DFT results

When VPd3Ni2Ge3 [Amm2] is calculated with SevenNet-l3i5 (machine-learned potential) (remark: doubtful: it relaxed to a cell whose proportions differ from the given one's by over 8%), the atomic volume is 14 Å³ per atom. When TiNbMoSi6 [P2] is calculated with PET-OMAD-S (machine-learned potential), the atomic volume is 14 Å³ per atom. When InGaAl2P3As [No. 46] is calculated with DFT-PBE, the atomic volume is 23 Å³ per atom. We ran PET-MAD-S 1.6 (machine-learned potential) on Sn2GeSi21 [Cmm2] and found that its atomic volume is 23 Å³ per atom. We ran PET-MAD-S 1.6 (machine-learned potential) on CuPt-ordered In2PAs and found that its atomic volume is 27 Å³ per atom. We ran DFT-PBE on VCoSi [F-43m] and found that its atomic volume is 13 Å³ per atom. Experiment gives VCoSi (Pnma) a volume of 12.23 Å³/atom (293 K, diffraction). We ran DFT-PBEsol on ThGeO4 [I41/amd] and found that its atomic volume is 14 Å³ per atom. Measurements on ThGeO4 (I41/amd) find a volume of 14.24 Å³/atom (diffraction). When AlNbO4 [No. 36] is calculated with DFT-PBEsol, the atomic volume is 12 Å³ per atom. We ran optB88-vdW on Zn4Se3Te [No. 38] and found that its atomic volume is 26 Å³ per atom. When Cd3F2Br3Cl [No. 42] is calculated with optB88-vdW, the atomic volume is 30 Å³ per atom. We ran DFT-PBE on zincblende InN and found that its atomic volume is 16 Å³ per atom. In the lab, InN (P63mc) shows a volume of 15.39 Å³/atom (diffraction). When BaSrH3NSe6 [No. 190] is calculated with DFT (r2SCAN), the atomic volume is 23 Å³ per atom. We ran DFT-PBE on GeSiO4 [C2221] and found that its atomic volume is 15 Å³ per atom. We ran DFT-PBE on Li2TaNbO6 [No. 146] and found that its atomic volume is 11 Å³ per atom. When Sc2Ge2Se2S3 [No. 156] is calculated with DFT (LDA), the atomic volume is 20 Å³ per atom. We ran DFT-PBEsol on AlGaAs2 [No. 156] and found that its atomic volume is 23 Å³ per atom. When In3P2As [No. 20] is calculated with PET-MAD-S 1.6 (machine-learned potential), the atomic volume is 27 Å³ per atom. We ran DFT (r2SCAN) on ThNiIn [No. 189] and found that its atomic volume is 21 Å³ per atom. We ran DFT (r2SCAN) on In3GaN4 [No. 215] and found that its atomic volume is 14 Å³ per atom. When stolzite (PbWO4) is calculated with DFT-PBEsol, the atomic volume is 15 Å³ per atom. In the lab, it shows a volume of 14.89 Å³/atom (diffraction). When Al2O3 [No. 160] is calculated with MACE-MPA-0+D3(BJ) (machine-learned potential), the atomic volume is 9 Å³ per atom. Experiment gives Al2O3 (R-3c) a volume of 8.53 Å³/atom (diffraction). When TiTa2Al9 [C2/m] is calculated with DFT-PBEsol, the atomic volume is 16 Å³ per atom. When BaPbTiSnO6 [No. 6] is calculated with optB86b-vdW+U, the atomic volume is 14 Å³ per atom. When GaBAl6P8 [P1] is calculated with PET-OMat-S (machine-learned potential), the atomic volume is 20 Å³ per atom. When diamond-cubic Ge [No. 227] is calculated with GFN1-xTB (tight binding), the atomic volume is 24 Å³ per atom. In experiments on it, the volume is 22.64 Å³/atom (298 K, diffraction). When Al3GaN4 [No. 221] is calculated with DFT-PBEsol, the atomic volume is 9 Å³ per atom. When MgAl5 [P2/m] is calculated with DFT-PBEsol, the atomic volume is 17 Å³ per atom. When In2GaAl2PAs4 [No. 8] is calculated with PET-OMAD-S (machine-learned potential), the atomic volume is 24 Å³ per atom. We ran rev-vdW-DF2 on BAs [No. 194] and found that its atomic volume is 19 Å³ per atom. As measured, BAs (F-43m) has a volume of 13.63 Å³/atom (diffraction). When TiCd [P4/nmm] is calculated with DFT-PBE, the atomic volume is 19 Å³ per atom. Measurements on it find a volume of 18.88 Å³/atom (diffraction). We ran DFT (LDA) on Tl2In2IClBr2 [No. 99] and found that its atomic volume is 29 Å³ per atom. When SnAl2O4 [No. 40] is calculated with DFT-PBEsol, the atomic volume is 14 Å³ per atom.